Calculations on BaSrAg2P2 [P-3m1] ((0001) plane strained biaxially by -3.6%) with PBEsol+SOC yield a frequency of the lowest Γ-point optical mode (negative values denote imaginary frequencies) of 78.73 cm-1.
With HSE06, we obtain for CsCd4P2As [P4/mmm] a theoretical lowest direct bandgap of 1.111 eV and a hole effective mass (harmonic mean over directions) of 0.301 m₀.
Calculations on LaNiZnSi [R3m] (fixed LaNiZnAl cell) with r2SCAN yield a theoretical band gap of 0.00 eV.
Calculations on LuScB2O6 [R-3] (+1% uniaxial strain along [0001], other dimensions held) with CAM-B3LYP yield a theoretical lowest direct bandgap of 9.914 eV, a strain-induced change in total energy of 0.661 meV per atom and a σ_uniaxial (tensile > 0) of 1.969 GPa.
With HISS, we obtain for Zr3Pt2LiZn3 [P-62m] (on the lattice of Zr3Pt2PdZn3) a theoretical band gap of 0.00 eV.
With PBEsol, we obtain for AlN [R3m] (at 7.5 GPa) an average volume per atom of 10.1 A^3/atom. When AlN (P63mc) at ambient pressure is measured, the volume is 10.43 Å³/atom (diffraction).
Calculations on antiperovskite tetramanganese nitride with r2SCAN yield an average volume per atom of 12.7 A^3/atom. When it is measured, the volume is 11.57 Å³/atom (diffraction).
Calculations on In2Ga2TeSe5 [Cm] with rVV10 (remark: doubtful: the gap is so narrow that the bands may be inverted) yield a hole effective mass (harmonic mean over directions) of 0.737 m₀.
Calculations on Na2CdCl4 [Cmmm] with r2SCAN yield a ΔEf of -1.80 eV per atom.
Calculations on V5Ni [P2/m] ((001) plane strained biaxially by +1.5%) with LDA yield an average volume per atom of 12.2 A^3/atom.
Calculations on Y2ZrP3 [I4/mmm] ((001) plane strained biaxially by -0.5%) with PET-OMat-S (machine-learned potential) yield an average volume per atom of 20.9 A^3/atom.
With LAK, we obtain for Ba2AuAlO4 [P4/mmm] a hole effective mass (harmonic mean over directions) of 1.459 m₀.